Simulation summary

DD-r2SCANH with spin-orbit coupling predicts that Mg4ZnTe5 (space group R3m) has an energy by which the lowest direct gap exceeds the band gap with the DD-r2SCANH functional of 0.00 eV.

r2SCAN+rVV10 gives cubic Sr4GeP4 (space group P-43n) a shear modulus μ of 33 GPa and a Young's modulus of 82 GPa.

r2SCAN predicts that Gd3CuO6 (space group P-1) has a mass density of 7.85 g/cm^3, an energy relative to competing phases of 14 meV/atom and a cohesive energy of 6.27 eV/atom.

r2SCAN, at 300 K with vibrations predicts that zircon-type NbBO4 has a phonon-corrected volume V at 300 K from the r2SCAN meta-GGA of 8.95 Å3/atom. Measurements on it find a volume of 8.81 Å³/atom (diffraction).

r2SCAN gives hexagonal V2GeN (space group P63/mmc) a mass density of 6.58 g/cm^3, an energy relative to competing phases of 50 meV/atom, a cohesive energy of 5.31 eV/atom and a DOS(EF) of 0.42 per eV per atom.

HSE06 predicts that rhombohedral Mg2MnWO6 (space group R3) (remark: without scattering by spins) has a κ_lat (a axis, 300 K, HSE06 BTE) of 5.12 W m-1 K-1, a κL along b at 300 K (BTE, HSE06) of 5.12 W m-1 K-1, a HSE06 κph(300 K) along the crystallographic c axis from the Peierls–Boltzmann equation of 5.08 W m-1 K-1, a mean lattice contribution to the thermal conductivity at 300 K with all elements monoisotopic (Boltzmann equation, HSE06) of 5.12 W m-1 K-1 and a lattice thermal conductivity along the most conductive direction at 300 K from the Boltzmann transport equation with HSE06 of 5.12 W m-1 K-1.

HSE06 gives orthorhombic Cu2SiSe2S (space group Cmc21) a calculated bandgap energy of 1.9 eV.

r2SCAN predicts that orthorhombic YAsTe (space group Pnma) has a mass density of 6.33 g/cm^3, an energy relative to competing phases of -13 meV/atom and a cohesive energy of 4.45 eV/atom.

r2SCAN+rVV10 predicts that orthorhombic Sn5S4Cl2 (space group Pma2) has a mass density of 4.15 g/cm^3, an energy relative to competing phases of 82 meV/atom and a cohesive energy of 3.56 eV/atom.

r2SCAN+U gives Sm2NiPtO6 (space group P21/c) an enthalpy of formation of -2.5 eV/atom.

Meep, on r2SCAN gives tetragonal LaFeSi (space group P4/nmm) a wire-grid extinction ratio (ER) at λ = 365 nm of 25.5 dB and a transmittance of the wire-grid polariser at a wavelength of 365 nm of 65 %.

r2SCAN gives orthorhombic Tm3Fe2Ge3 (space group Cmcm) an enthalpy of formation of -0.7 eV/atom.

r2SCANh predicts that double perovskite Sr2YNbO6 has an optical dielectric constant of 4.03, a lowest optical phonon frequency at Γ of 93 cm^-1 and a frequency of the highest optical mode at the Γ point (LO–TO splitting included) of 795 cm^-1.

r2SCAN predicts that a (021) slab of orthorhombic Hf3InN (space group Cmcm) has a surface energy σ of 2.0 J/m².

G0W0@r2SCAN gives zinc-blende ZnPo an onset energy of fast electron-initiated impact ionization (G0W0) of 6.36 eV, a calculated Eg (G0W0, as used in the ionization rates) of 0.49 eV, an onset energy of fast impact ionization for holes (G0W0) of 4.1 eV and a hot-electron lifetime 15 eV above the conduction band edge (G0W0) of 0.63 fs.

r2SCAN predicts that a (010) slab of monoclinic Cu2MgSiSeS3 (space group Cm) has a surface energy σ of 0.7 J/m².

r2SCAN predicts that W2FeB2 (space group Immm) has a calculated bandgap energy of 0.0 eV.

the Bethe-Salpeter equation for an X-ray absorption spectrum (on r2SCAN's bands) gives monoclinic AgVOF4 (space group P21/c) (remark: at one of F's 4 sites) a BSE absorption cross-section at the first F K-edge peak of 0.64 Mb.

r2SCAN+rVV10 gives orthorhombic BaIn4Te7 (space group Pmn21) a smallest principal value of the conduction-band effective mass tensor of 0.15 mₑ, a largest principal value of the conduction-band effective mass tensor of 1.80 mₑ, an interband spacing to the next-higher band at the electron band edge of 0.22 eV, a smallest vertical gap to the next band up among states near the conduction band edge of 0.17 eV, an absolute CBM offset between spin channels of 0.00 eV and a hole effective mass in the lightest direction of 0.32 mₑ.

r2SCAN+rVV10 predicts that the (110) surface of AgMg2InSe4 (space group Pmn21) has a surface energy σ of 0.5 J/m².

r2SCAN+rVV10 predicts that tetragonal Li2SnGeS4 (space group I-42m) has a mass density of 3.45 g/cm^3, an energy relative to competing phases of 30 meV/atom and a cohesive energy of 3.76 eV/atom.

r2SCAN+rVV10 predicts that the (20-1) surface of Ca4Al2Si2O11 (space group C2) has a surface energy σ of 1.2 J/m².

r2SCAN gives cubic GeO2 (space group Pa-3) a net magnetic moment μ of 0.0 μB/atom.

Boltzmann equation in r2SCAN+U predicts that CuMnO2 (space group C2/m) (remark: without scattering by spins) has a ratio of κph along the most conductive direction to that along the least conductive (300 K, Boltzmann equation, r²SCAN+U) of 2.99, a minimum over directions of the lattice thermal conductivity κl at 300 K from Boltzmann transport using r2SCAN with a Hubbard U correction of 10.43 W m-1 K-1, a r2SCAN+U BTE lattice thermal conductivity κ_lat at 300 K, averaged over x, y and z of 23.55 W m-1 K-1 and an average lattice thermal conductivity at 300 K for a grain size of 20 nm (r2SCAN+U) of 7.48 W m-1 K-1.

r2SCAN gives monoclinic Cd3Te2S (space group Cc) (temperature: 300) a r2SCAN Boltzmann-transport lattice thermal conductivity κl along the best-conducting direction at 300 K of 3.90 W m-1 K-1, a r2SCAN-BTE orientationally averaged lattice thermal conductivity at 300 K in the isotopically pure limit of 3.68 W m-1 K-1, a r2SCAN BTE 4ph share of heat-carrying phonon scattering at T = 300 K of 21.3 %, a phonon mean-free-path at a normalised accumulated thermal conductivity of 0.5 at 300 K (Peierls–Boltzmann equation, r²SCAN) of 188.7 nm, a κL along a at 300 K (BTE, r2SCAN) of 3.69 W m-1 K-1 and a lattice thermal conductivity along the b axis at 300 K (BTE, r2SCAN) of 3.47 W m-1 K-1.

r2SCAN+rVV10 predicts that Sc9Mg3O2 (space group P-3m1) has a B0 of 74 GPa.

HSE06 gives rhombohedral CsK2Ag3As2 (space group R-3m) a calculated bandgap energy of 1.6 eV.

r2SCAN predicts that a (111) slab of tetragonal HfNi4As2 (space group P42/mnm) (no spin) has a surface energy σ of 1.6 J/m².

r2SCAN predicts that orthorhombic Nd6Zn5 (space group Immm) (remark: 4f moments left out) has a net magnetic moment μ of 0.0 μB/atom.

PBEsol gives tetragonal Sc4NiPt2 (space group I4/mmm) a B0 of 111 GPa.

r2SCAN predicts that Sr5V3O12F (space group P63/m) has a shear modulus μ of 34 GPa and a Young's modulus of 89 GPa. Experiment gives Sr5V3O12F (P63/m) a Young's modulus of 120 GPa (single crystal).

r2SCAN with spin-orbit coupling gives trigonal Sb3TeS2 (space group P-3m1) a signed inversion gap at the r2SCAN level (positive if normal, negative if inverted) of -0.40 eV.